DFT results

formula & space group & system & functional & result & lab value \\
\hline
BaPbHf$_{2}$O$_{6}$ & Pmm2 & neutral Ba self-interstitial (Ba$_{i}$), 30-atom cell & PBE & maximum displacement of a host atom from its unrelaxed position 3.238 Å & - \\
Cs$_{2}$PdHgCl$_{6}$ & I4/mmm & - & SevenNet-0 (machine-learned potential) & volume per atom 33.0 Å³/atom & volume = 30.03 Å³/atom (diffraction) \\
cubic antiperovskite Ca$_{3}$GeO & - & - & PBE & unit-cell edge length a 4.742 Å; D$_{calc}$ 3.252 g/cm3; mean nearest-neighbor separation 2.567 Å; mean bond length at the Ge site for 12-fold coordination 3.353 Å & a = 4.728 Å (diffraction) \\
CuAl$_{7}$ & C2/m & - & r2SCAN & electronic DOS in a window of about ±0.4 eV centered on the Fermi energy 0.352 states/eV per atom & - \\
Ni$_{4}$GeSi & Pmn2$_{1}$ & Bi-for-Si substitution (Bi$_{Si}$), 1 in 4 & PET-OMAD-S (machine-learned potential) & substitution energy E$_{sub}$ 3.09 eV & - \\
MgCdSe2 & P63mc & (10-10) surface, 7.5 Å film & PET-OMAD-S (machine-learned potential) & surface energy γ 0.44 J m⁻² & - \\
Sn$_{2}$PbHgSeTe$_{3}$ & Amm2 & - & PBEsol & formation enthalpy -0.27 eV/atom & - \\
CuGaSSe & Cc & (010) surface, 11.5 Å film & PBE & electron affinity 4.03 eV & - \\
zinc-blende CdTe & - & Al-for-Cd substitution (Al$_{Cd}$), 1 in 16 & SevenNet-l3i5 (machine-learned potential) & substitution energy E$_{sub}$ 0.11 eV & - \\
InZrCN(110) & P4/mmm & 4.6 Å film & PBE & mean nearest-neighbor separation 2.167 Å; film thickness (nucleus to nucleus) 2.553 Å; minimum nearest-neighbour distance 2.018 Å & - \\
CdO & Fm$\bar{3}$m & - & PBEsol & G$_{H}$ 49.02 GPa; VRH Young's modulus 132.3 GPa; second-order elastic constant C$_{11}$ 217.2 GPa; second-order elastic constant C$_{12}$ 110.6 GPa; second-order elastic constant C$_{44}$ 46.37 GPa; ν (Hill average) 0.349 & - \\
TaNbO$_{5}$ & Immm & neutral O vacancy (V$_{O}$) (site 1 of 5), 42-atom cell, from the pure elements & SevenNet-l3i5 (machine-learned potential) & defect formation enthalpy ΔH$_{f}$ 4.18 eV & - \\